First-principles data

With PBEsol, we obtain for Ga2AlAsSb2 (P3m1, no. 156) (remark: doubtful) a modulus of rigidity (Hill average) of 27.89 GPa, a Hill-averaged Young's modulus of 71.76 GPa, a stiffness matrix element C11 of 93.00 GPa, a stiffness matrix element C12 of 44.08 GPa, a stiffness matrix element C13 of 29.27 GPa and a stiffness matrix element C33 of 113.2 GPa.

Calculations on YAl3O6 (R3, no. 146) with PET-OMat-S (machine-learned potential) yield a modulus of rigidity (Hill average) of 95.12 GPa, a Hill-averaged Young's modulus of 243.2 GPa, a stiffness matrix element C11 of 356.2 GPa, a stiffness matrix element C12 of 151.7 GPa, a stiffness matrix element C13 of 92.09 GPa and a stiffness matrix element C33 of 284.3 GPa.

With PET-OMat-S (machine-learned potential), we obtain for In2ClBr (R-3m, no. 166) a modulus of rigidity (Hill average) of 5.27 GPa, a Hill-averaged Young's modulus of 14.32 GPa, a stiffness matrix element C11 of 23.91 GPa, a stiffness matrix element C12 of 12.38 GPa, a stiffness matrix element C13 of 15.09 GPa and a stiffness matrix element C33 of 20.32 GPa.

Calculations on FePtNi6 (P4/mmm, no. 123) with MACE-MPA-0 (machine-learned potential) yield a modulus of rigidity (Hill average) of 93.76 GPa, a Hill-averaged Young's modulus of 245.1 GPa, a stiffness matrix element C11 of 290.4 GPa, a stiffness matrix element C12 of 176.6 GPa, a stiffness matrix element C13 of 171.2 GPa and a stiffness matrix element C33 of 288.7 GPa.

Calculations on SbAlNP (R3m, no. 160) with PET-MAD-S 1.6 (machine-learned potential) yield a modulus of rigidity (Hill average) of 23.72 GPa, a Hill-averaged Young's modulus of 64.66 GPa, a stiffness matrix element C11 of 131.3 GPa, a stiffness matrix element C12 of 102.8 GPa, a stiffness matrix element C13 of 40.91 GPa and a stiffness matrix element C33 of 104.7 GPa.

With LDA, we obtain for β-MoSi2 (P6222) a modulus of rigidity (Hill average) of 161.8 GPa, a Hill-averaged Young's modulus of 392.3 GPa, a stiffness matrix element C11 of 444.6 GPa, a stiffness matrix element C12 of 84.51 GPa, a stiffness matrix element C13 of 134.6 GPa and a stiffness matrix element C33 of 452.7 GPa. Measurements on MoSi2 (I4/mmm) find a shear modulus of 191 GPa and a Young's modulus of 406.9 GPa (ceramic, sintered, about 5% porosity).

Calculations on LiSc (Pm-3m, no. 221) with PET-MAD-S 1.6 (machine-learned potential) yield a modulus of rigidity (Hill average) of 22.28 GPa, a Hill-averaged Young's modulus of 58.94 GPa, a stiffness matrix element C11 of 74.10 GPa, a stiffness matrix element C12 of 46.02 GPa, a stiffness matrix element C44 of 30.37 GPa and a Voigt-Reuss-Hill Poisson ratio ν_VRH of 0.323.

Calculations on KScZr2O6 (Amm2, no. 38) with MACE-MPA-0 (machine-learned potential) yield a modulus of rigidity (Hill average) of 30.82 GPa, a Hill-averaged Young's modulus of 85.22 GPa, a Voigt-Reuss-Hill Poisson ratio ν_VRH of 0.383, a longitudinal sound speed in the polycrystalline material of 6.304 km/s, a polycrystalline shear wave velocity of 2.749 km/s and a Θ_D (elastic) of 376.8 K.

With MACE-MPA-0 (machine-learned potential), we obtain for TaNb2CN2 (P-6m2) a modulus of rigidity (Hill average) of 115.7 GPa, a Hill-averaged Young's modulus of 310.5 GPa, a stiffness matrix element C11 of 531.9 GPa, a stiffness matrix element C12 of 251.2 GPa, a stiffness matrix element C13 of 204.3 GPa and a stiffness matrix element C33 of 559.9 GPa.

Calculations on half-Heusler LuPtBi (F-43m) with PET-OMat-S (machine-learned potential) yield a modulus of rigidity (Hill average) of 43.70 GPa, a Hill-averaged Young's modulus of 113.7 GPa, a stiffness matrix element C11 of 145.4 GPa, a stiffness matrix element C12 of 69.66 GPa, a stiffness matrix element C44 of 48.09 GPa and a Voigt-Reuss-Hill Poisson ratio ν_VRH of 0.300.

Calculations on WMoO6 (P21, no. 4) with PET-OMat-S (machine-learned potential) yield a modulus of rigidity (Hill average) of 51.75 GPa, a Hill-averaged Young's modulus of 122.0 GPa, a Voigt-Reuss-Hill Poisson ratio ν_VRH of 0.179, a longitudinal sound speed in the polycrystalline material of 4.905 km/s, a polycrystalline shear wave velocity of 3.068 km/s and a Θ_D (elastic) of 415.6 K.

With CHGNet 0.3.0 (machine-learned potential), we obtain for La2FeAlO6 (P4/mmm, no. 123) a modulus of rigidity (Hill average) of 80.09 GPa, a Hill-averaged Young's modulus of 208.1 GPa, a stiffness matrix element C11 of 280.4 GPa, a stiffness matrix element C12 of 127.8 GPa, a stiffness matrix element C13 of 120.2 GPa and a stiffness matrix element C33 of 260.8 GPa.

With EAM (force field), we obtain for FeCo2Pt (Cm) a modulus of rigidity (Hill average) of 44.21 GPa and a Hill-averaged Young's modulus of 122.6 GPa.

Calculations on PbSe (Fm-3m) (on the lattice of PbS) with PBEsol yield a modulus of rigidity (Hill average) of 36.12 GPa, a Hill-averaged Young's modulus of 94.48 GPa, a stiffness matrix element C11 of 212.7 GPa, a stiffness matrix element C12 of 16.67 GPa, a stiffness matrix element C44 of 15.68 GPa and a Voigt-Reuss-Hill Poisson ratio ν_VRH of 0.308. Experimentally, unstrained PbSe (Fm-3m) has a shear modulus of 25.4 GPa, a Young's modulus of 64.8 GPa, a C44 of 15.9 GPa (300 K) and a Poisson's ratio of 0.27 (polycrystal). Experimentally, unstrained PbSe (rock salt, Fm-3m) has a C11 of 123.7 GPa (298 K) and a C12 of 19.8 GPa (195.8 K).

With PET-OMat-S (machine-learned potential), we obtain for InGaN2 (P-4m2, no. 115) a modulus of rigidity (Hill average) of 76.15 GPa, a Hill-averaged Young's modulus of 193.5 GPa, a stiffness matrix element C11 of 261.7 GPa, a stiffness matrix element C12 of 46.75 GPa, a stiffness matrix element C13 of 109.6 GPa and a stiffness matrix element C33 of 208.1 GPa.

Calculations on GeSi5 (P3m1, no. 156) with PBE yield a modulus of rigidity (Hill average) of 60.29 GPa, a Hill-averaged Young's modulus of 145.9 GPa, a stiffness matrix element C11 of 171.6 GPa, a stiffness matrix element C12 of 44.61 GPa and a stiffness matrix element C13 of 35.61 GPa.

With PBEsol, we obtain for HfZrO4 (Pmmn) a modulus of rigidity (Hill average) of 70.50 GPa, a Hill-averaged Young's modulus of 188.8 GPa, a Voigt-Reuss-Hill Poisson ratio ν_VRH of 0.339, a longitudinal sound speed in the polycrystalline material of 5.877 km/s and a polycrystalline shear wave velocity of 2.900 km/s.

Calculations on anti-NiAs-type niobium nitride with PET-OMat-S (machine-learned potential) yield a modulus of rigidity (Hill average) of 178.2 GPa, a Hill-averaged Young's modulus of 445.9 GPa, a ΔE relative to the WC-type structure of 208.7 meV/atom, a Voigt-Reuss-Hill Poisson ratio ν_VRH of 0.252, a longitudinal sound speed in the polycrystalline material of 8.204 km/s and a polycrystalline shear wave velocity of 4.726 km/s. Measurements on NbN (hexagonal epsilon-NbN, P63/mmc) find a shear modulus of 200.5 GPa (ceramic, 300 K, ultrasonic interferometry), a Poisson's ratio of 0.272 (ceramic, 300 K, ultrasonic interferometry), a longitudinal speed of sound of 8.77 km/s (ceramic, 300 K, ultrasonic interferometry) and a transverse speed of sound of 4.91 km/s (ceramic, 300 K, ultrasonic interferometry). Measurements on NbN (ε, hexagonal, P63/mmc) find a Young's modulus of 480 GPa.

Calculations on Fe2PdNi9 (Cmmm) with EAM (force field) yield a modulus of rigidity (Hill average) of 68.32 GPa, a Hill-averaged Young's modulus of 179.5 GPa, a Voigt-Reuss-Hill Poisson ratio ν_VRH of 0.314, a longitudinal sound speed in the polycrystalline material of 5.266 km/s, a polycrystalline shear wave velocity of 2.744 km/s and a Θ_D (elastic) of 406.4 K.

With Stillinger-Weber (force field), we obtain for Cd4TeSe2S (P-42m) a modulus of rigidity (Hill average) of 29.40 GPa, a Hill-averaged Young's modulus of 74.26 GPa, a stiffness matrix element C11 of 84.05 GPa, a stiffness matrix element C12 of 36.56 GPa, a stiffness matrix element C13 of 36.20 GPa and a stiffness matrix element C33 of 83.90 GPa.

With PET-OMat-S (machine-learned potential), we obtain for FeRhAsBi (P3m1, no. 156) (remark: not the ground state) a modulus of rigidity (Hill average) of 29.48 GPa, a Hill-averaged Young's modulus of 77.64 GPa, a stiffness matrix element C11 of 94.16 GPa, a stiffness matrix element C12 of 43.86 GPa, a stiffness matrix element C13 of 63.24 GPa and a stiffness matrix element C33 of 126.7 GPa.

Calculations on L12 FeNi3 (Pm-3m, no. 221) with SevenNet-0 (machine-learned potential) yield a modulus of rigidity (Hill average) of 54.55 GPa, a Hill-averaged Young's modulus of 148.2 GPa, a stiffness matrix element C11 of 218.6 GPa, a stiffness matrix element C12 of 152.2 GPa, a stiffness matrix element C44 of 76.12 GPa and a Voigt-Reuss-Hill Poisson ratio ν_VRH of 0.358. In the lab, FeNi3 (Pm-3m) shows a C11 of 246 GPa (298 K), a C12 of 148 GPa (298 K) and a C44 of 124 GPa (298 K).

With SevenNet-l3i5 (machine-learned potential), we obtain for TiSiO4 (F-43m) a modulus of rigidity (Hill average) of 24.26 GPa, a Hill-averaged Young's modulus of 67.59 GPa and a highest Γ-point phonon frequency of the simulation cell of 1062 1/cm.

With PET-MAD-S 1.6 (machine-learned potential), we obtain for Cs4SnS4 (P-43m, no. 215) a modulus of rigidity (Hill average) of 8.94 GPa, a Hill-averaged Young's modulus of 22.35 GPa, a stiffness matrix element C11 of 29.03 GPa, a stiffness matrix element C12 of 7.86 GPa and a stiffness matrix element C44 of 7.98 GPa.

Calculations on In3NPAs (P3m1, no. 156) with SevenNet-l3i5 (machine-learned potential) yield a modulus of rigidity (Hill average) of 26.53 GPa, a Hill-averaged Young's modulus of 69.65 GPa, a stiffness matrix element C11 of 93.01 GPa, a stiffness matrix element C12 of 41.92 GPa, a stiffness matrix element C13 of 42.82 GPa and a stiffness matrix element C33 of 119.9 GPa.

Calculations on GeSiO2S2 (C2) with SevenNet-l3i5 (machine-learned potential) yield a modulus of rigidity (Hill average) of 21.61 GPa and a Hill-averaged Young's modulus of 52.42 GPa.

With MACE-MPA-0 (machine-learned potential), we obtain for HfZrNb2O8 (C2/m) a modulus of rigidity (Hill average) of 70.58 GPa and a Hill-averaged Young's modulus of 189.7 GPa.

With PET-OMat-S (machine-learned potential), we obtain for NiCuAl2 (R3m, no. 160) a modulus of rigidity (Hill average) of 44.75 GPa, a Hill-averaged Young's modulus of 119.2 GPa, a stiffness matrix element C11 of 163.2 GPa, a stiffness matrix element C12 of 96.07 GPa, a stiffness matrix element C13 of 77.18 GPa and a stiffness matrix element C33 of 250.1 GPa.

Calculations on tantalum nitride (P63/mmc, no. 194) with PET-MAD-S 1.6 (machine-learned potential) yield a modulus of rigidity (Hill average) of 185.3 GPa, a Hill-averaged Young's modulus of 458.4 GPa, a stiffness matrix element C11 of 529.0 GPa, a stiffness matrix element C12 of 220.0 GPa, a stiffness matrix element C13 of 124.0 GPa and a stiffness matrix element C33 of 616.1 GPa. As measured, TaN (hexagonal) has a Young's modulus of 590 GPa.

With SevenNet-0 (machine-learned potential), we obtain for Cd3Ag5 (Pm, no. 6) a modulus of rigidity (Hill average) of 14.35 GPa and a Hill-averaged Young's modulus of 40.53 GPa.

With MACE-MPA-0 (machine-learned potential), we obtain for AgCuSnBi (P3m1, no. 156) a modulus of rigidity (Hill average) of 15.92 GPa, a Hill-averaged Young's modulus of 43.31 GPa, a stiffness matrix element C11 of 72.40 GPa, a stiffness matrix element C12 of 46.62 GPa, a stiffness matrix element C13 of 38.72 GPa and a stiffness matrix element C33 of 71.85 GPa.

Calculations on TaWMoN3 (P3m1) with PET-MAD-S 1.6 (machine-learned potential) yield a modulus of rigidity (Hill average) of 103.1 GPa, a Hill-averaged Young's modulus of 276.1 GPa, a stiffness matrix element C11 of 479.3 GPa, a stiffness matrix element C12 of 184.2 GPa, a stiffness matrix element C13 of 173.6 GPa and a stiffness matrix element C33 of 557.5 GPa.